DFT results

According to HSEsol, Ca3PbBr8 in P63mc, #186 has a mean atomic volume of 35 A^3/atom. According to HSE06, MgFe2O4 in Imma has a mean atomic volume of 10 A^3/atom. When MgFe2O4 (P4122) is measured, the volume is 9.98 Å³/atom (diffraction).